Calculated properties

Compound & Symmetry & Case & Theory & Remark & Volume [Å³ per atom] & lab value \\
\hline
C15 ZrMo2 & Fd-3m & at 2.5 GPa & EAM (force field) & - & 17.9 & ZrMo2 (Fd-3m) at ambient pressure: volume 17.92 Å³/atom (diffraction) \\
gamma-MoC & - & uniaxial strain ε = +1.5% along [11$\bar{2}$0] & DFT-PBE & - & 10.5 & - \\
InAlNSb & R3m & - & DFT-PBEsol & - & 21.3 & - \\
LiO$_{3}$Br & R3m & - & MACE-MPA-0+D3(BJ) (machine-learned potential) & - & 16.6 & - \\
D022 TiAl3 & I4/mmm & +0.8% uniaxial strain along [001] & PET-MAD-S 1.6 (machine-learned potential) & - & 15.7 & - \\
ordered Si$_{0.5}$Ge$_{0.5}$ & P$\bar{3}$m1 & - & PET-OMat-S (machine-learned potential) & - & 22.0 & - \\
KF & Fm-3m & +2% biaxial strain in the (001) plane & PBEsol+D3(BJ) & - & 18.5 & unstrained KF (Fm-3m): volume 19.11 Å³/atom (diffraction) \\
Ti2CN & R-3m & - & MACE-MPA-0 (machine-learned potential) & - & 9.8 & - \\
BeTe & F$\bar{4}$3m & uniaxial strain ε = +1% along [111] & CHGNet 0.3.0+D3(BJ) (machine-learned potential) & - & 21.8 & - \\
PbS & P42/mmc & - & DFT-PBEsol & - & 30.7 & PbS (Fm-3m): volume 26.15 Å³/atom (diffraction) \\
clausthalite (PbSe) & - & under 4 GPa pressure & GFN1-xTB (tight binding) & - & 25.0 & PbSe (Fm-3m) at ambient pressure: volume 28.67 Å³/atom (298 K, diffraction) \\
Ti$_{2}$ZrVN$_{4}$ & P4/mmm & - & DFT-PBEsol & - & 9.9 & - \\
Al & - & +0.8% equibiaxial strain in (111) & DFT-r2SCAN & - & 16.1 & unstrained Al (Fm-3m): volume 16.60 Å³/atom (diffraction) \\
ZnO & F$\bar{4}$3m & uniaxial strain ε = -2% along [001] & Tersoff (force field) & - & 11.7 & unstrained ZnO (P63mc): volume 11.80 Å³/atom (diffraction) \\
HgBeS$_{2}$ & P3m1 & - & DFT (LDA) & - & 18.7 & - \\
B2 AuY & Pm-3m & - & DFT-r2SCAN & - & 23.1 & volume 22.54 Å³/atom (diffraction) \\
B2 CoAl & Pm-3m & - & rev-vdW-DF2 & - & 11.4 & - \\
graphite (C) & P6$_{3}$/mmc & +2.4% equibiaxial strain in (0001) & DFT (LDA) & - & 9.0 & unstrained C (P63/mmc): volume 8.82 Å³/atom (diffraction) \\
tetragonal PbTiO3 & P4mm & at 4 GPa & PET-MAD-S 1.6 (machine-learned potential) & - & 12.2 & PbTiO3 (P4mm) at ambient pressure: volume 12.62 Å³/atom (298 K, diffraction) \\
β-AgI & P63mc & at 1 GPa & CHGNet 0.3.0 (machine-learned potential) & doubtful: it relaxed to a cell whose proportions differ from the given one's by over 8% & 34.6 & AgI (P63mc) at ambient pressure: volume 34.03 Å³/atom (diffraction) \\
B$_{2}$NP & P$\bar{4}$m2 & uniaxial strain ε = +3% along [001] & optB88-vdW & - & 9.1 & - \\
SnSb & I4mm & - & DFT-r2SCAN & - & 30.4 & SnSb (Fm-3m): volume 28.79 Å³/atom (diffraction) \\
ordered KI$_{0.25}$Cl$_{0.75}$ & Pm$\bar{3}$m & - & DFT-PBEsol & - & 34.3 & - \\
NiB & Cmcm & at 6 GPa & DFT-PBEsol & - & 7.7 & NiB (Cmcm) at ambient pressure: volume 8.02 Å³/atom (diffraction) \\